Computed values

| Formula | Space group | Case | Theory | Atomic volume [Å^3/atom] | measured |
|---|---|---|---|---|---|
| Ta2CuSnAs4 | I-42m | without spin polarization | r2SCAN | 24.7 | - |
| Rb4Pb4Sn5 | I4 | - | PBE | 45.5 | - |
| strontium difluoride | P42/mnm | - | r2SCAN | 19.4 | SrF2 (Fm-3m): volume 16.26 Å³/atom (diffraction) |
| LaTe2 | Pnma | - | PBE | 32.5 | LaTe2 (P4/nmm): volume 31.74 Å³/atom (diffraction) |
| CsCrV2O7 | P2/c | - | r2SCAN+U | 13.3 | - |
| CeNi2Pt3 | P6/mmm | - | PBE | 16.8 | - |
| Si(BO3)Cl | P-3 | - | vdW-DF-cx | 17.9 | - |
| CeAu2Cd | Fm-3m | - | r2SCAN | 22.5 | - |
| α-quartz SiO2 | P3121 | - | PBE | 13.4 | volume 12.56 Å³/atom (diffraction) |
| Rb2NaLaP2 | Ibam | - | r2SCAN | 34.2 | - |
| VCrBe4 | P-3m1 | - | r2SCAN | 9.6 | - |
| CsCr3As3 | P21/m | without spin polarization | r2SCAN | 23.9 | - |